Computed values

r²SCAN run on Zn2BeO3 [Cmc2_1] finished: cell volume per atom = 9.8 Å^3/atom
r²SCAN run on Nb7Ga24Pb [P4/mmm] finished: cell volume per atom = 16.4 Å^3/atom
r²SCAN run on Y3RhGa3 [C2/m] finished: cell volume per atom = 21.9 Å^3/atom
GGA-PBEsol run on HfNbGe [I4/mmm] finished: cell volume per atom = 17.8 Å^3/atom
r²SCAN run on Ca2Cu2Ga [Immm] finished: cell volume per atom = 20.5 Å^3/atom
r2SCAN+D4 run on GeSe [Cmcm] finished: cell volume per atom = 23.0 Å^3/atom [lab value: GeSe (Pnma): volume 22.57 Å³/atom (diffraction)]
r²SCAN run on BaPtSi3 [I4mm] finished: cell volume per atom = 19.7 Å^3/atom
r2SCAN+U run on NiTi2O5 [Cmcm] finished: cell volume per atom = 11.3 Å^3/atom
r²SCAN run on MgCu2 [P6_3/mmc] finished: cell volume per atom = 14.0 Å^3/atom [lab value: MgCu2 (Fd-3m): volume 14.42 Å³/atom (diffraction)]
GGA-PBEsol run on Sc2CO [R-3m] finished: cell volume per atom = 11.7 Å^3/atom
r²SCAN run on LaMg2Si2 [P4/mmm] finished: cell volume per atom = 21.7 Å^3/atom
r²SCAN run on VRu4Si3 [P4/mmm] finished: cell volume per atom = 12.6 Å^3/atom